DFT results

PET-OMat-S (machine-learned potential) gives Co2Sn3 [P63/mmc] an average volume per atom of 18.9 Å³ per atom.
DFT-r2SCAN gives tetragonal Fe₂Se₄Sr [I4/m, no. 87] ((001) biaxial strain, ε = +0.8%) (remark: doubtful) an average volume per atom of 25.0 Å³ per atom.
DFT (LDA) gives cubic CsNa₂P [Fm-3m, no. 225] an average volume per atom of 25.3 Å³ per atom.
DFT-PBEsol gives Ca2Co2SiN [Immm] (-1.5% biaxial strain in the (010) plane) an average volume per atom of 15.8 Å³ per atom.
MACE-MPA-0 (machine-learned potential) predicts that tetragonal BCu₄Ni₂Ti₂ [I4/mmm, no. 139] has an average volume per atom of 12.2 Å³ per atom.
rSCAN gives B11 AuTi [P4/nmm, no. 129] an average volume per atom of 16.9 Å³ per atom. Measurements on AuTi (Pm-3m) find a volume of 17.23 Å³/atom (diffraction).
rev-vdW-DF2 gives hexagonal Se₆Ta₂W [P-6m2, no. 187] an average volume per atom of 22.1 Å³ per atom.
DFT-r2SCAN predicts that tetragonal Au₂SrZn₂ [P4/nmm, no. 129] has an average volume per atom of 21.3 Å³ per atom.
BLYP gives TaCoNiAl [F-43m] an average volume per atom of 13.7 Å³ per atom.
r2SCAN+D4 gives hexagonal O₂Si [P6₃22, no. 182] (uniaxial [0001] strain of -1.6%) an average volume per atom of 15.5 Å³ per atom. When unstrained O2Si (P3221) is measured, the volume is 12.55 Å³/atom (diffraction).
rVV10 gives monoclinic C₂₂H₁₆N₂ [P2₁/c, no. 14] (P = 0.5 GPa) an average volume per atom of 9.5 Å³ per atom. Experiment gives C22H16N2 (P21/c) at ambient pressure a volume of 10.29 Å³/atom (120 K, diffraction).
DFT-r2SCAN predicts that trigonal As₆MoTaW₄ [P3m1, no. 156] (uniaxial [0001] strain of -0.8%) has an average volume per atom of 17.7 Å³ per atom.
vdW-DF3-opt2 predicts that rock-salt CdO ((001) biaxial strain, ε = -1%) has an average volume per atom of 13.2 Å³ per atom. Experimentally, unstrained CdO (Fm-3m) has a volume of 12.94 Å³/atom (diffraction).
EAM (force field) predicts that tetragonal Al₅Pt₂Ta [I4/mmm, no. 139] (remark: doubtful: it relaxed to a cell whose proportions differ from the given one's by over 8%) has an average volume per atom of 15.9 Å³ per atom.
DFT-r2SCAN gives tetragonal F₆VZr [I4/mmm, no. 139] an average volume per atom of 16.9 Å³ per atom. Experiment gives F6VZr (Fm-3m) a volume of 16.74 Å³/atom (diffraction).
DFT-PBEsol gives rhombohedral AgCu [R-3m, no. 166] (uniaxial [0001] strain of -0.75%) an average volume per atom of 14.2 Å³ per atom.
DFT-r2SCAN gives thortveitite-type Lu₂O₇Si₂ an average volume per atom of 12.5 Å³ per atom. In experiments on it, the volume is 12.51 Å³/atom (293 K, diffraction).
r2SCAN+rVV10 predicts that tetragonal PbS [I4/mmm, no. 139] has an average volume per atom of 26.3 Å³ per atom. Measurements on PbS (Fm-3m) find a volume of 26.06 Å³/atom (250 K, diffraction).
TPSS gives InAlPAs [Pmm2] an average volume per atom of 24.6 Å³ per atom.
DFT-r2SCAN gives BaIrPtO6 [P312] (+1% biaxial strain in the (0001) plane) an average volume per atom of 15.5 Å³ per atom.
DFT-r2SCAN predicts that trigonal NPbScTi [P-3m1, no. 164] (P-3m1 ordering, 17% unlike pairs) has an average volume per atom of 16.2 Å³ per atom.
DFT-PBEsol gives Gd2S3-type O₃Y₂ an average volume per atom of 12.5 Å³ per atom. When O3Y2 (Ia-3) is measured, the volume is 15.07 Å³/atom (298 K, diffraction).
DFT-HSE06 gives orthorhombic O₆Pd₃Zn [Cmmm, no. 65] (uniaxial [010] strain of -0.5%) an average volume per atom of 10.8 Å³ per atom.
PET-OMat-S (machine-learned potential) gives cubic FeS₄Ti₂ [Fd-3m, no. 227] an average volume per atom of 17.9 Å³ per atom.
LAK gives MgZnSeTe [Pmm2] an average volume per atom of 28.6 Å³ per atom.
DFT-PBEsol predicts that monoclinic NbS₈Ta₅ [Pm, no. 6] (P = 4.5 GPa) has an average volume per atom of 18.0 Å³ per atom.
DFT-PBEsol gives rhombohedral Ba₂O₆SeZn [R-3m, no. 166] an average volume per atom of 13.1 Å³ per atom.
DFT-r2SCAN gives La3LuBiSb3 [Amm2] (+1.5% biaxial strain in the (001) plane) an average volume per atom of 34.5 Å³ per atom.
DFT-r2SCAN predicts that monoclinic Rh₂Se₄Zn [C2/m, no. 12] has an average volume per atom of 19.5 Å³ per atom.
DFT-r2SCAN predicts that tetragonal AuPt₉Sn₂ [P4/mmm, no. 123] ((001) biaxial strain, ε = +2%) has an average volume per atom of 16.3 Å³ per atom.
DFT (LDA) gives Sr4AuCu3 [Pmm2] an average volume per atom of 25.8 Å³ per atom.
DFT-PBEsol gives orthorhombic AgAlCuPt [Pmmm, no. 47] an average volume per atom of 14.2 Å³ per atom.